DFT results

As measured, HfIrGe (Pnma) has a band gap of 0 eV (a metal, no gap).
Q: What does optB88-vdW give for HfIrGe [P6̄m2, no. 187]?
A: The computed band gap is 0.0 eV.

Q: What does DFT-HSE06 give for MgZnGeS4 [I-4] (-1.2% uniaxial strain along [110])?
A: The computed band gap is 3.5 eV.

Q: What does DFT-PBEsol give for Sc₂AlN₃ [P3̄m1, no. 164] (biaxial ε∥ = +1.6%, (0001) plane)?
A: The lowest optical phonon at the zone centre (negative if imaginary) is 181.3 cm⁻¹, the mean lattice thermal conductivity at 300 K is 18.00 W/(m K), the lattice thermal conductivity across the c axis at 300 K is 17.96 W/(m K), the lattice thermal conductivity along the c axis at 300 K is 18.08 W/(m K) and the mean lattice thermal conductivity at 300 K with a single isotope of each element is 18.00 W/(m K).

Q: What does DFT-r2SCAN give for WNbC [P3̄m1, no. 164]?
A: The formation energy is -0.3 eV/atom.

Task: estimate the SG4 result for TiPtS₂Se₂ [P3̄m1, no. 164] (pressurized to 6 GPa).
Answer: density of states within about 0.2 eV of the Fermi level 0.251 states/eV per atom

Task: estimate the DFT-PBEsol result for NiPt₅Fe₂ [I4/mmm, no. 139] (biaxial ε∥ = -1.2%, (001) plane).
Answer: magnetic moment 1.1 μB/atom

Task: estimate the DFT (LDA) result for AlBAs2 [P-4m2].
Answer: volume 18 Å³/atom

Q: What does PET-OMat-S (machine-learned potential) give for full-Heusler FeCo₂Sn (remark: without LO-TO splitting)?
A: The highest zone-center phonon is 222 cm-1.